Calculated properties

According to PBEsol+D3, CsBr3 in Pnma has a calculated band gap Eg of 2.17 eV.
According to revTPSS, a neutral vacancy on the Ac sublattice (VAc) in NaAcFeH6 in P3m1 (54-atom cell) has a total spin moment per cell of 3 μB and a largest local magnetic moment (spin contribution) of 0.962 μB.
According to GAM, a neutral Y vacancy (site 2 of 2) in Y3Cu4Si2 in C2/m (27-atom cell, from the pure elements) (remark: doubtful: it includes the strain energy of another functional's geometry) has an energy of formation of 3.71 eV.
At the DFT (LDA) level, hexagonal MgB2 shows a density of electronic states g(E) within roughly 0.4 eV on either side of the Fermi level of 0.217 states/eV per atom.
At the DD-r2SCANH level, Mn at the vanadium position (Mn_V) in alpha-V2O5 (1 in 8) (remark: doubtful) shows a calculated largest energy gap near the Fermi level of 3.598 eV. As measured, undoped V2O5 (orthorhombic layered (Pmmn)) has an optical gap of 2.3 eV (single crystal, 300 K, transmission EELS).
At the TM level, DyH2 in Fm-3m shows a net magnetic moment μ of 1.60 Bohr magnetons per atom.
According to MACE-MPA-0+D3(BJ) (machine-learned potential), LuO2 in C2/m has an atomic volume of 12.0 Å³ per atom.
At the DFT-r2SCAN level, Ni substituting for Ge in MnCoGe in P63/mmc (1 in 12) shows a density of electronic states g(E) within roughly 0.4 eV on either side of the Fermi level of 0.528 states/eV per atom, a spin polarization near the Fermi level of -14.00 %, a total spin moment per cell of 52.81 μB and a largest local magnetic moment (spin contribution) of 3.651 μB.
According to DFT-PBEsol, K2NaMnCl6 in I4/m has a largest local magnetic moment (spin contribution) of 3.548 μB.
According to DFT-HSE06, CsRbTe in P4/nmm has a calculated largest energy gap near the Fermi level of 2.610 eV and a calculated HOMO-LUMO gap of 2.610 eV.
According to DFT-PBEsol, a (001)-oriented slab of ZrIr4Sn6 (about 10 Å thick (on the ordered crystal's own axes), with Pb for the outermost Sn) has an average nearest-neighbor distance of 2.656 angstrom, a distance between the outermost atomic planes of 9.536 angstrom and a substituent–host nearest-neighbor distance in the film of 2.847 angstrom.
At the MS0 level, InAl2As3(100) surface in Pmn21 (6.2 Å film) shows an E_vac − E_CBM of 4.73 eV.
According to DFT-r2SCAN, Mo at the Co position (MoCo) in HfCo2 in Fd-3m (1 in 16) has a density of electronic states g(E) within roughly 0.4 eV on either side of the Fermi level of 1.172 states/eV per atom.
At the SCAN+rVV10 level, a neutral S vacancy (site 3 of 3) in a sheet of Sn4TeS7 (36-atom cell, from the pure elements) (remark: doubtful: it includes the strain energy of another functional's geometry) shows an energy of formation of 2.66 eV.
According to DFT-PBEsol, Co3Ni3Si4 in Pmm2 has a density of electronic states g(E) within roughly 0.4 eV on either side of the Fermi level of 0.733 states/eV per atom, a spin polarization near the Fermi level of -17.76 % and a largest local magnetic moment (spin contribution) of 0.626 μB.
At the DFT-r2SCAN level, a neutral Ga vacancy in Mn6FeGaN2 in Fm-3m (40-atom cell) shows a density of electronic states g(E) within roughly 0.4 eV on either side of the Fermi level of 0.604 states/eV per atom, a spin polarization near the Fermi level of -42.19 %, a total spin moment per cell of 91.88 μB and a largest local magnetic moment (spin contribution) of 3.216 μB.
At the r2SCAN+SOC level, Y substituting for Lu in LuCo3B2 in P6/mmm (1 in 6) shows a density of electronic states g(E) within roughly 0.4 eV on either side of the Fermi level of 0.559 states/eV per atom.
According to DFT (LDA), a two-dimensional crystal of TiSbSe4 in C2/m (1 layer) has a work function Φ of 5.62 eV.
According to TASK, a two-dimensional crystal of TaMoS2Se2 has a density of electronic states g(E) within roughly 0.4 eV on either side of the Fermi level of 0.418 states/eV per atom.
According to DFT-HSE06, CdHg3S2Te2(11-20) surface in R3m (10.9 Å film) has a calculated Eg (direct) of 1.247 eV.
According to DFT-HSE06, Tl2CdTiO4 in I-4 has a 50th-percentile optical transition energy of 7.313 eV.
At the DFT-PBEsol level, ScIn2CrO6 in R3 shows a largest local magnetic moment (spin contribution) of 2.503 μB.
At the PET-MAD-S 1.6 (machine-learned potential) level, PtPd6Ag2 in C2/m (remark: without LO-TO splitting) shows a highest Γ-point phonon frequency of 198 cm-1.
According to DFT-HSE06, Ti6VMoC6N2 in Pm has a calculated band gap Eg of 0.00 eV.